Computed values

Task: estimate the MACE-MPA-0 (machine-learned potential) result for ordered Cd0.4Hg0.6Se0.6Te0.4 (R3m).
Answer: min. optical phonon freq. at Γ (imag. as negative) 17.97 cm⁻¹

Q: What does DFT-PBEsol give for potassium niobate (Pm-3m) (+2.4% uniaxial strain along [111], other dimensions held)?
A: The min. optical phonon freq. at Γ (imag. as negative) is -232.1 cm⁻¹, the average electronic part of the relative permittivity is 6.583, the long-wavelength index of refraction (isotropic average) is 2.566 and the optical anisotropy Δn (n_e − n_o) is 0.012.
As measured, unstrained KNbO3 (Amm2) has a refractive index of 2.33 (at 633 nm). As measured, unstrained KNbO3 (Pm-3m) has an electronic permittivity of 4.69. As measured, unstrained KNbO3 (orthorhombic, Amm2) has a size of the birefringence of 0.1789 (single crystal, at 532 nm).

Q: What does DFT-PBE give for SiSb2O7 (P63/m)?
A: The min. optical phonon freq. at Γ (imag. as negative) is 43.22 cm⁻¹, the average electronic part of the relative permittivity is 3.771 and the long-wavelength index of refraction (isotropic average) is 1.942.

Q: What does r²SCAN+rVV10 give for ordered W0.25Mo0.75O3 (Pm) (+2.4% biaxial strain in the (001) plane, other dimensions held)?
A: The min. optical phonon freq. at Γ (imag. as negative) is 37.52 cm⁻¹.

Task: estimate the CHGNet 0.3.0 (machine-learned potential) result for AuCu3-type YSn3 (Pm-3m).
Answer: min. optical phonon freq. at Γ (imag. as negative) -33.95 cm⁻¹

Task: estimate the PET-OMat-S (machine-learned potential) result for FeAg3 (Pmm2).
Answer: min. optical phonon freq. at Γ (imag. as negative) 66.89 cm⁻¹

Q: What does MACE-MPA-0 (machine-learned potential) give for LuDyFe4 (F-43m)?
A: The min. optical phonon freq. at Γ (imag. as negative) is 122.6 cm⁻¹.

Task: estimate the revPBE result for CuAu-type NaBi.
Answer: min. optical phonon freq. at Γ (imag. as negative) 94.49 cm⁻¹

Q: What does DFT-PBE give for fluorite-type PtGa2 (+1.6% biaxial strain in the (001) plane, other dimensions held)?
A: The min. optical phonon freq. at Γ (imag. as negative) is 140.8 cm⁻¹.

Task: estimate the DFT-PBEsol result for tetragonal strontium titanate (-1.5% biaxial strain in the (001) plane).
Answer: min. optical phonon freq. at Γ (imag. as negative) -119.8 cm⁻¹, average electronic part of the relative permittivity 6.353, long-wavelength index of refraction (isotropic average) 2.521 and optical anisotropy Δn (n_e − n_o) -0.015
Experimentally, unstrained SrTiO3 (Pm-3m) has a refractive index of 2.49 (average index, visible). Experimentally, unstrained SrTiO3 (perovskite, Pm-3m) has an electronic permittivity of 5.2. Experimentally, unstrained SrTiO3 (phase not stated) has a size of the birefringence of 0.0024 (single crystal, fully 18O-substituted, approximate low-temperature maximum, under 1.40 kV/cm along [110], rotating analyzer).

Q: What does PBE+D3(BJ) give for ordered GaSe0.5S0.5 (P-3m1)?
A: The min. optical phonon freq. at Γ (imag. as negative) is 23.65 cm⁻¹.

Task: estimate the DFT (r2SCAN) result for h-scandium nitride.
Answer: min. optical phonon freq. at Γ (imag. as negative) 261.6 cm⁻¹, average electronic part of the relative permittivity 6.968 and long-wavelength index of refraction (isotropic average) 2.640
Measurements on ScN (Fm-3m) find an electronic permittivity of 8.3 (film, spectroscopic ellipsometry) and a refractive index of 2.46.

Task: estimate the MACE-MPA-0 (machine-learned potential) result for LaLuAl2O6 (P4/mmm).
Answer: min. optical phonon freq. at Γ (imag. as negative) -107.7 cm⁻¹

Task: estimate the DFT-PBEsol result for InGa2As2Sb (P3m1).
Answer: min. optical phonon freq. at Γ (imag. as negative) 33.26 cm⁻¹

Q: What does MACE-MPA-0 (machine-learned potential) give for BeCrN2 (P63/mmc)?
A: The min. optical phonon freq. at Γ (imag. as negative) is 102.6 cm⁻¹.

Q: What does DFT-PBE give for CoAgAl2 (P4/mmm)?
A: The min. optical phonon freq. at Γ (imag. as negative) is 80.86 cm⁻¹.

Q: What does DFT-PBE give for tetragonal perovskite lead titanate?
A: The min. optical phonon freq. at Γ (imag. as negative) is 94.93 cm⁻¹.

Q: What does DFT-PBEsol give for δ′-niobium nitride?
A: The min. optical phonon freq. at Γ (imag. as negative) is 178.3 cm⁻¹.

Q: What does DFT-PBE give for Zn2SSe (P3m1) (-0.75% uniaxial strain along [11-20])?
A: The min. optical phonon freq. at Γ (imag. as negative) is 58.31 cm⁻¹.

Q: What does GFN1-xTB (tight binding) give for wurtzite gallium nitride (+1.5% biaxial strain in the (11-20) plane)?
A: The min. optical phonon freq. at Γ (imag. as negative) is 98.03 cm⁻¹.

Task: estimate the MACE-MPA-0 (machine-learned potential) result for ordered In1.5Ga1.5BN4 (P3m1).
Answer: min. optical phonon freq. at Γ (imag. as negative) -134.4 cm⁻¹

Task: estimate the GFN1-xTB (tight binding) result for ordered Si0.25Ge0.75 (P3m1).
Answer: min. optical phonon freq. at Γ (imag. as negative) 46.49 cm⁻¹

Q: What does GFN1-xTB (tight binding) give for Ge2Si (C2/m) (-0.5% biaxial strain in the (001) plane)?
A: The min. optical phonon freq. at Γ (imag. as negative) is 69.72 cm⁻¹.

Q: What does DFT (LDA) give for cubic diamond (carbon) (-1% uniaxial strain along [001])?
A: The min. optical phonon freq. at Γ (imag. as negative) is 1333 cm⁻¹.

Q: What does DFT-PBEsol give for InAl2P3 (P3m1)?
A: The min. optical phonon freq. at Γ (imag. as negative) is 63.36 cm⁻¹ and the average electronic part of the relative permittivity is 9.042.

Q: What does PET-OMat-S (machine-learned potential) give for YAlN2 (P-6m2)?
A: The min. optical phonon freq. at Γ (imag. as negative) is -330.8 cm⁻¹.

Task: estimate the PET-MAD-S 1.6+D3(BJ) (machine-learned potential) result for SnZr3S2Se6 (Pm).
Answer: min. optical phonon freq. at Γ (imag. as negative) 24.26 cm⁻¹

Q: What does DFT-PBEsol give for ScBi2FeO6 (R3) (+2.25% biaxial strain in the (0001) plane) (remark: not the ground state)?
A: The min. optical phonon freq. at Γ (imag. as negative) is 73.38 cm⁻¹.

Q: What does SevenNet-l3i5 (machine-learned potential) give for TiCuPtAl (P4mm)?
A: The min. optical phonon freq. at Γ (imag. as negative) is 81.10 cm⁻¹.

Task: estimate the PET-OMat-S (machine-learned potential) result for Hf2WTiO8 (Pm).
Answer: min. optical phonon freq. at Γ (imag. as negative) -285.5 cm⁻¹

Q: What does DFT-PBE give for ordered Sn1.5Ge1.5N4 (R3)?
A: The min. optical phonon freq. at Γ (imag. as negative) is 92.24 cm⁻¹.

Q: What does DFT (r2SCAN) give for a 2D sheet of iridium oxide (+1% biaxial strain in its plane)?
A: The min. optical phonon freq. at Γ (imag. as negative) is 418.3 cm⁻¹.